Computed values

orthorhombic MnTiBaP$_{2}$O (Pmmm, #47) | HSE06 | density of states within about 0.2 eV of the Fermi level: 0.167 states/eV per atom | spin polarisation near the Fermi level: 19.73 % | largest spin moment on one atom: 4.002 μB
Ba6S5Te (C2/m) | PBEsol | volume: 33 Å³/atom
orthorhombic GaZn$_{2}$CsSe$_{4}$ (I222, #23) | PET-OMAD-S (machine-learned potential) (remark: without LO-TO splitting) | top optical phonon: 335 cm-1
orthorhombic IrPSe (Pmn2$_{1}$, #31), lattice parameters set to IrPTe values | r2SCAN-L | calculated smallest direct gap: 1.441 eV
trigonal Cd$_{3}$MgS$_{4}$ (P3m1, #156) | LDA (VWN) | calculated smallest direct gap: 1.234 eV
tetragonal VTlBa$_{2}$O$_{6}$ (I4/m, #87) | PBEsol | mean electron mass: 0.34 m_e
FeSi-type RuSi (P2$_{1}$3, #198), biaxial ε$_{∥}$ = -3%, (111) plane | r2SCAN | calculated band gap: 0.2 eV; vs observed: unstrained RuSi (P213): band gap = 0.31 eV (activated resistivity)
rhombohedral CoTlF$_{6}$ (R-3, #148) | AM05 | density of states within about 0.2 eV of the Fermi level: 0.862 states/eV per atom | spin polarisation near the Fermi level: -99.53 % | largest spin moment on one atom: 3.062 μB
delafossite AgAlO2 (R-3m), -0.8% biaxial strain in the (0001) plane | PET-MAD-S 1.6+D3(BJ) (machine-learned potential) | mean lattice thermal conductivity at 300 K: 54.62 W/(m K) | lattice thermal conductivity across the c axis at 300 K: 59.07 W/(m K) | lattice thermal conductivity along the c axis at 300 K: 45.73 W/(m K) | mean lattice thermal conductivity at 300 K with a single isotope of each element: 55.40 W/(m K)
Cu5NiSn3Sb3 (R3) | PET-OMat-S (machine-learned potential) | energy of formation: -0.1 eV/atom
monoclinic Au$_{2}$NiF$_{8}$ (C2/m, #12) | BEEF-vdW | net moment: 0.2 μB/atom
rhombohedral InAg$_{2}$KCl$_{6}$ (R-3, #148) | PBEsol (remark: doubtful) | hole mass (harmonic mean over directions): 3.849 m_e
rhombohedral AuYTe$_{2}$ (R-3m, #166) | mTASK | calculated band gap: 1.7 eV
2H-ScCuO2 (P63/mmc), -3% uniaxial strain along [1-100], other dimensions held | SevenNet-0 (machine-learned potential) | energy relative to the unstrained cell: 6.882 meV/atom | uniaxial stress, positive in tension: -5.802 GPa
orthorhombic LaTeCl (Pmmn, #59) | SevenNet-0+D3(BJ) (machine-learned potential) | highest zone-centre vibration of the computed cell: 189.5 cm⁻¹
6H-CdI2 (P3m1) | PET-OMAD-S+D3(BJ) (machine-learned potential) (remark: without LO-TO splitting) | top optical phonon: 151 cm-1
tetragonal NiMoSi$_{2}$ (P4/nmm, #129) | PBEsol (remark: doubtful) | resistivity from phonons at 300 K (in the basal plane): 34.20 μΩ cm | resistivity from phonons at 300 K (along c): 31.06 μΩ cm | electron-phonon coupling constant λ: 0.093 | electrons' mean free path at 300 K: 14.82 nm
Sr2InO3H (I4mm) | RPA@r2SCAN | energy of formation: -2.1 eV/atom
tetragonal Mg$_{4}$RbP$_{3}$ (P4/mmm, #123) | HSE06 | mean electron mass: 0.37 m_e
orthorhombic SnSrO$_{3}$ (Cmcm, #63) | SevenNet-0 (machine-learned potential) (remark: without LO-TO splitting) | top optical phonon: 593 cm-1
cubic Ir$_{4}$YMg (F-43m, #216) | PET-OMat-S (machine-learned potential) | bulk modulus: 196 GPa
Ag2SnPbBr6 (Cm), +2% biaxial strain in the (001) plane | SevenNet-0 (machine-learned potential) | volume: 39 Å³/atom
rhombohedral Sn$_{2}$Hg$_{3}$Se$_{4}$Te (R3m, #160) | r2SCAN+rVV10 | energy of formation: -0.3 eV/atom
rhombohedral Ba$_{2}$SSe (R-3m, #166) | PBEsol | bulk modulus: 43 GPa